Within DFT (LDA), AlTeSe (P1, No. 1) is found to have a volume of 24.0 Å^3/atom.

CaGeP2O8 (C2/m, No. 12) was studied in DFT-PBEsol, where its volume equals 11.6 Å^3/atom. Experiment gives CaGeP2O8 (C2/c) a volume of 11.48 Å³/atom (293 K, diffraction).